[HSEsol] Ag2BGaSe4 [I-4, tetragonal]: calculated bandgap energy = 2.0 eV
[r2SCAN+rVV10] GeSbSeTe2 [Cmc21, orthorhombic], (011) surface plane: specific surface energy = 0.3 J/m²
[r2SCAN meta-GGA] Cu8PdSc3 [R-3m, rhombohedral]: ρ = 7.17 g/cm³, decomposition energy ΔE_d (compound minus competing phases) = 57 meV/atom, cohesive energy (E_coh) = 4.21 eV atom⁻¹, D(E_F) = 0.66 per eV per atom
[r2SCAN+U] barium manganese niobate [P-3m1, trigonal]: maximum local moment m_max = 4.23 μ_B, saturation magnetization = 0.00 T, energy gain of the FM state over the most stable alternative spin configuration = -4 meV per magnetic atom [lab value: ordered moment = 4.91 μB (for Mn, 1.5 K, neutron powder diffraction), saturation moment per atom = 0.3267 μB (polycrystal, in a saturating field, 1.5 K, dc magnetization up to 35 T)]